Simulation summary

crystal; symmetry; lab value; theory; Debye temperature [K]
rock salt europium sulfide; -; Debye temperature = 262 K (cubic); PBE0; 278
NdGaO3; Pnma; Debye temperature = 514.2 K (77 K, from elastic constants, ultrasonic elastic constants); HSE06; 507
rock salt yttrium monosulfide; -; Debye temperature = 358 K (single crystal, calorimetric, low-temperature specific heat); PBE0; 357
pyrite FeS2; Pa-3; Debye temperature = 645 K (pyrite, calorimetric); B3LYP; 677
tetraindium triselenide; Pnnm; Debye temperature = 198 K (from elastic constants, ultrasonic pulse-echo); HSE06; 175
Ca3LiO6Os; R-3c; -; r²SCANh; 507
YNiGe3; Cmmm; Debye temperature = 236 K (from the heat capacity, on a single crystal); r²SCANh; 411
rock-salt VO; Fm-3m; Debye temperature = 614 K; r²SCAN0; 697